r2SCAN meta-GGA run on AlGaIr2Mn2Ti2 (space group P-4m2, #115) (remark: doubtful) finished: net magnetic moment μ = 0.8 μB/atom
DFT (PBEsol) run on Cr3Fe2S8 (space group R3m, #160) (remark: doubtful) finished: net magnetic moment μ = 0.2 μB/atom
HSE06 hybrid DFT run on GeSeU (space group I4/mmm, #139) finished: net magnetic moment μ = 0.7 μB/atom
HSE06 hybrid DFT run on Al3GaNb4Ru4V4 (space group P-43m, #215), on the lattice of Nb4Mn4Ru4Al3Ga finished: net magnetic moment μ = 0.7 μB/atom
SCAN run on FeLa2MgO6 (space group C2/m, #12) finished: net magnetic moment μ = 0.2 μB/atom
DFT (PBEsol) run on FePd8 (space group I4/mmm), spins alternating (101) planes finished: net magnetic moment μ = 0.0 μB/atom
r2SCAN meta-GGA run on Fe4Ir2GaSn (space group P-4m2), on the lattice of Fe4Ir2GaGe finished: net magnetic moment μ = 1.4 μB/atom
r2SCAN meta-GGA run on CaCo2O3 (space group Cmmm, #65) finished: net magnetic moment μ = 0.8 μB/atom
r²SCAN+D3(BJ) run on In2Fe2STe3 (space group P3m1) finished: net magnetic moment μ = 0.8 μB/atom
r2SCAN meta-GGA run on CrTe2 (space group Pnnm), -1% biaxial strain in the (001) plane (remark: not the ground state) finished: net magnetic moment μ = 0.0 μB/atom; vs measured: unstrained CrTe2 (P-3m1): saturation moment per atom 0.5667 μB
SOGGA run on C2Co4MnRuSc2 (space group I4/mmm, #139) finished: net magnetic moment μ = 0.3 μB/atom
r²SCAN+rVV10 run on D019 InNi3, at 12 GPa finished: net magnetic moment μ = 0.2 μB/atom
DFT (PBEsol) run on KO6RbU2 (space group Fm-3m, #225), +3% uniaxial strain along [111] finished: net magnetic moment μ = 0.2 μB/atom
optB86b-vdW run on Fe6In2Pb3Sn (space group Imm2, #44), at 9 GPa (remark: not the ground state) finished: net magnetic moment μ = 0.9 μB/atom
DFT-LDA run on Co4NiRu (space group P-6m2, #187) finished: net magnetic moment μ = 1.1 μB/atom
DFT (PBEsol) run on Co5NbTi4 (space group P4/mmm, #123) finished: net magnetic moment μ = 0.2 μB/atom
DFT (PBEsol) run on BiO3V (space group Pm-3m, #221), on the lattice of AlBiO3 finished: net magnetic moment μ = 0.0 μB/atom
r²SCAN+rVV10 run on MoNbSe6Ti (space group P3m1, #156) finished: net magnetic moment μ = 0.1 μB/atom
MS-PBEl run on CuMg3O4 (space group R-3m, #166) finished: net magnetic moment μ = 0.1 μB/atom
r2SCAN meta-GGA run on CrMnO3 (space group Pna2_1, #33) finished: net magnetic moment μ = 1.4 μB/atom
DFT (PBEsol) run on CoFeV2 (space group P4/mmm, #123), on the lattice of Ti2FeCo finished: net magnetic moment μ = 0.7 μB/atom
OFR2 run on Mn3Sn (space group Fm-3m, #225) (remark: not the ground state) finished: net magnetic moment μ = 1.8 μB/atom
vdW-DF2 run on Fe3NiSi4 (space group R3, #146) finished: net magnetic moment μ = 0.3 μB/atom
AM05 run on iron monoaluminide (space group Pnma, #62) finished: net magnetic moment μ = 0.9 μB/atom
rSCAN run on Ca3HfMn2O9 (space group P-3m1), on the lattice of Sr3HfMn2O9 finished: net magnetic moment μ = 0.0 μB/atom
DFT (PBEsol) run on Cu2Fe (space group Fmmm, #69), +1.5% biaxial strain in the (001) plane, other dimensions held (remark: not the ground state) finished: net magnetic moment μ = 0.0 μB/atom
r²SCAN+D3(BJ) run on S2Se4TaTe2V3 (space group P3m1, #156) finished: net magnetic moment μ = 0.3 μB/atom
HSE06 hybrid DFT run on CeRbS2 (space group R-3m, #166), +6.75% shear strain between [11-20] and [0001] finished: net magnetic moment μ = 0.2 μB/atom
DFT (PBEsol) run on CoSiSm (space group P4/nmm, #129) finished: net magnetic moment μ = 2.0 μB/atom
rSCAN run on cesium hexafluororhenate(IV) (space group P-3m1, #164) finished: net magnetic moment μ = 0.3 μB/atom
r2SCAN meta-GGA run on MoO6Sn2 (space group P4_2/mnm, #136) finished: net magnetic moment μ = 0.2 μB/atom
LAK run on B2FeW2 (space group P4/mbm, #127) finished: net magnetic moment μ = 0.5 μB/atom